First-principles data

| Formula | Symmetry | System | Method | Calculated minimum direct band gap [eV] | experiment |
|---|---|---|---|---|---|
| monoclinic InAl2YN4 | P2/m, #10 | - | PBEsol | 1.514 | - |
| trigonal Al2BiLaO6 | P-3m1, #164 | at the lattice parameters of LaYAl2O6 | revPBE | 2.703 | - |
| monoclinic Ta2HfCaO8 | P2, #3 | -2.4% strain along [001], no Poisson relaxation | HSE06@PBE | 6.018 | - |
| rhombohedral GaSc3O6 | R3, #146 | +3% biaxial (11-20) strain at constant perpendicular cell length | PBEsol0 | 6.681 | - |
| SeBr | Aea2 | -0.8% biaxial strain in the (010) plane | rSCAN | 1.524 | - |
| rhombohedral In2LaBO6 | R32, #155 | - | HSE06 | 2.705 | - |
| Bi2Al4O9 | Pbam | -2% biaxial strain in the (001) plane | PBE | 2.423 | - |
| CLYC (CLYC) | - | -2.4% strain along [001], no Poisson relaxation | HSE06@PBE | 6.511 | unstrained Cs2LiYCl6 (Fm-3m): band gap = 7.5 eV (estimate from optical spectroscopy) |
| α-PbO2-type tin dioxide | Pbcn, #60 | - | r2SCAN | 1.887 | SnO2 (Pbcn): band gap = 3.74 eV (film, optical transmission) |
| orthorhombic SnGe9 | Imm2, #44 | -3% biaxial (100) strain at constant perpendicular cell length | r2SCAN | 0.406 | Ge0.9Sn0.1 (alloy, Fd-3m): smallest direct gap = 0.53 eV (film, 59 nm, 82 K, photovoltage spectroscopy) |
| rhombohedral Ge3Si | R3m, #160 | - | HSE06 | 1.097 | - |
| CsCl-type TlBr | Pm-3m | - | PBEsol | 1.525 | smallest direct gap = 3.05 eV (optical) |
| triclinic SnGeSi2O8 | P1, #1 | under biaxial strain of +1.5% in the (001) plane | HSE06@PBE | 4.888 | - |
| Cd2Zn8S8TeSe | Pm | +1.5% uniaxial strain along [100] | HSE06@PBE | 1.477 | - |
| tetragonal zirconium titanate | P-4m2, #115 | - | PBE | 2.468 | ZrTiO4 (alloy, Pbcn): band gap = 3.65 eV (diffuse reflectance at room temperature) |
| In2AlSb3 | I-4m2 | +1% biaxial strain in the (001) plane | HSE06@PBE | 0.682 | - |